Computed values

Q: What does PBEsol give for Ge5SiN8 (space group R-3m, no. 166) (+2% isotropic strain within the (10-10) plane)?
A: The volume is 10.0 Å^3/atom.

Task: estimate the PBE result for Cu2InGaS4 (space group I-4).
Answer: volume 20.5 Å^3/atom

Task: estimate the LDA result for SnCdTe2 (space group R-3m, no. 166) (pressurized to 3 GPa).
Answer: volume 27.0 Å^3/atom

Q: What does PBEsol give for WPt (space group P4/mmm, no. 123) (uniaxial strain ε = -4.5% along [110])?
A: The volume is 15.0 Å^3/atom.

Q: What does rigid-ion Morse (force field) give for Sn3GeO8 (space group Cmmm) (-2% uniaxial strain along [001])?
A: The volume is 11.2 Å^3/atom.

Q: What does optB88-vdW give for Zr2TiSe6 (space group P-3m1, no. 164)?
A: The volume is 24.8 Å^3/atom.

In experiments on unstrained CaMg2Bi2 (P-3m1), the volume is 29.57 Å³/atom (173 K, diffraction).
Q: What does SevenNet-0 (machine-learned potential) give for CaMg2Bi2 (space group P-3m1) (-4.5% uniaxial strain along [11-20])?
A: The volume is 30.6 Å^3/atom.

Experiment gives unstrained TiSe2O6 (P21/c) a volume of 13.75 Å³/atom (diffraction).
Q: What does r2SCAN+D3(BJ)-ATM give for TiSe2O6 (space group P21/c, no. 14) (-1.5% isotropic strain within the (100) plane)?
A: The volume is 13.6 Å^3/atom.

Task: estimate the LDA result for Pb3SnTi2O9 (space group Cm) (-0.5% uniaxial strain along [010]) (remark: doubtful: the cell may not be fully relaxed).
Answer: volume 12.4 Å^3/atom

Q: What does r2SCAN give for ScAlP2 (space group P3m1, no. 156)?
A: The volume is 23.3 Å^3/atom.

Task: estimate the PET-OMAD-S (machine-learned potential) result for Al4AsSb3 (space group I-42m, no. 121).
Answer: volume 27.4 Å^3/atom

Task: estimate the PBE result for PdAg4Cd2Zn (space group R-3m, no. 166).
Answer: volume 17.8 Å^3/atom